Crystal; Symmetry; System; Method; Remark; Highest optical phonon frequency at Γ [cm^-1]; measured
Rb2HgSiSe4; I-42m; -; DFT (PBEsol); without LO-TO splitting; 391; -
Zr2TiNi; P4/mmm; -; PET-OMat-S (machine-learned potential); without LO-TO splitting; 241; -
Cs2SnHgI6; R-3; -; DFT (PBEsol); "doubtful; without LO-TO splitting"; 115; -
stannite CZTS; -; -; DFT (PBEsol); without LO-TO splitting; 343; Cu2ZnSnS4 (I-4): highest zone-centre phonon = 352 cm⁻¹ (single crystal, polarised Raman scattering)
CaCdAsCl; R-3m; -; r2SCAN+D3(BJ); without LO-TO splitting; 248; -
In2Ga2PSb3; P3m1; -; HSE06 hybrid DFT; without LO-TO splitting; 336; -
LaZnSi; P4/nmm; -; DFT (PBEsol); without LO-TO splitting; 272; -
Mg2NiAg; P4/mmm; -; DFT (PBEsol); without LO-TO splitting; 290; -
CsMg2GaSe4; I-42m; -; DFT (PBEsol); without LO-TO splitting; 249; -
Ca2AgAu4Sb3; P-4m2; -; r2SCAN meta-GGA; without LO-TO splitting; 192; -
Ga2Al2AsBi3; P3m1; on the lattice of Ga2Al2AsSb3; DFT (PBEsol); without LO-TO splitting; 325; -
ZrNiGe; P-62m; -; DFT (PBEsol); without LO-TO splitting; 288; -
C2Cl4S2; P2_1/c; 1.5 GPa; PET-OMat-S+D3(BJ) (machine-learned potential); without LO-TO splitting; 827; -
SrAg2SiS3Se; P1; cell parameters taken from BaAg2SiS3Se; r2SCAN meta-GGA; without LO-TO splitting; 500; -
YNbSe4; C2/c; (010) in-plane biaxial strain of -1%; PET-MAD-S 1.6 (machine-learned potential); without LO-TO splitting; 295; -
CuAl3P2Se2; P-4m2; -; DFT (PBEsol); without LO-TO splitting; 445; -
LaPdCuZn; R3m; -1.2% biaxial strain in the (11-20) plane; r2SCAN meta-GGA; without LO-TO splitting; 205; -
BeCdO2; Pmn2_1; -; PET-MAD-S 1.6 (machine-learned potential); without LO-TO splitting; 844; -
sulphur dioxide (SO2); P2_1; 3 GPa; HSE06+D3; without LO-TO splitting; 1340; SO2 (Aea2) at ambient pressure: highest zone-centre phonon = 1322 cm⁻¹ (infrared absorption)
Ge2SSe2Te; P3m1; cell parameters taken from Zr2SSe2Te; r2SCAN+rVV10; without LO-TO splitting; 305; -
Ba3SrNb2O9; P-3m1; -; HSE06 hybrid DFT; without LO-TO splitting; 846; -
SnGeSeTe; P4mm; -; SOGGA11; without LO-TO splitting; 155; -
Co3Rh; Pm-3m; -; r2SCAN meta-GGA; without LO-TO splitting; 249; -
LaYCo; Immm; 8 GPa; r2SCAN meta-GGA; without LO-TO splitting; 207; -
Hg2ZnSeTe2; Imm2; -; Stillinger-Weber (force field); without LO-TO splitting; 292; -
VMo2TaS8; Pmm2; -; rVV10; without LO-TO splitting; 403; -
InGa2Sb3; P6_3mc; -; DFT (PBEsol); without LO-TO splitting; 208; -
CaMo2O4; I4_1/amd; uniaxial [100] strain of +3.6%; DFT (PBEsol); without LO-TO splitting; 588; -
Sc2AsPSe8; C2; -; SevenNet-0+D3(BJ) (machine-learned potential); without LO-TO splitting; 350; -
NbMoN; P4/nmm; (001) in-plane biaxial strain of -2%; r2SCAN meta-GGA; without LO-TO splitting; 566; -
ordered GaP0.5As0.5; P3m1; -; HSE06 hybrid DFT; without LO-TO splitting; 384; -
rock-salt quicklime; Fm-3m; shear strain of +5.4% between the [110] and [001] directions; PBEsol+D3(BJ); without LO-TO splitting; 295; unstrained CaO (Fm-3m): highest zone-centre phonon = 295 cm⁻¹ (infrared dielectric response)